How well do first-principles methods describe BiNi2BP2O10 (P21/m)?

Volume. Calculations give 10.77 Å³/atom with r2SCAN+U. Measurements give 10.81 Å³/atom (293 K, diffraction).